Computed values

| formula | symmetry | system | method | result | expt. |
|---|---|---|---|---|---|
| Na2PtC2 | P-3m1 | - | CHGNet 0.3.0+D3(BJ) (machine-learned potential) | mean atomic volume 18 Å³/atom | - |
| HfW2N3 | I4/mmm | - | MACE-MPA-0 (machine-learned potential) | C44 42.18 GPa; Poisson's ratio (Voigt–Reuss–Hill average) 0.373; aggregate compressional wave velocity VP 5.574 km/s; speed of sound (shear waves, polycrystal) 2.507 km/s; θD^el 377.6 K | - |
| BeO (beryllia) | F-43m | - | PW91 | theoretical VBM–CBM gap 7.5 eV | BeO (P63mc): band gap = 10.4 eV |
| LiSb2 | Pa-3 | - | revTPSS | mean atomic volume 23 Å³/atom | - |
| InYAl2N4 | Cm | - | AM05 | mean atomic volume 13 Å³/atom | - |
| alpha-quartz silicon dioxide | P3_121 | - | rev-vdW-DF2 | mean atomic volume 12 Å³/atom | volume = 12.58 Å³/atom (diffraction) |
| HfF2Br2 | Cmmm | - | HSE06 | theoretical VBM–CBM gap 3.7 eV | - |
| MoSi2-type AlAu2 | I4/mmm | - | EAM (force field) | lowest zone-center optical phonon frequency (negative if imaginary) 95.28 1/cm | - |
| cubic diamond (carbon) | - | - | GW (G₀W₀@PBE) | theoretical VBM–CBM gap 5.5 eV | band gap = 5.5 eV (diamond, 298 K) |
| Ba2CuTeO6 | I4/mmm | - | PBE+D4 | maximum local spin moment 0.728 μB | - |
| chalcopyrite copper aluminium diselenide | - | +3% (001) biaxial strain | r2SCAN | theoretical VBM–CBM gap 1.4 eV | unstrained CuAlSe2 (chalcopyrite, I-42d): band gap = 2.7 eV (direct) |
| cubic barium tin oxide | - | - | PET-OMAD-S (machine-learned potential) | mean atomic volume 14 Å³/atom | volume = 13.87 Å³/atom (diffraction) |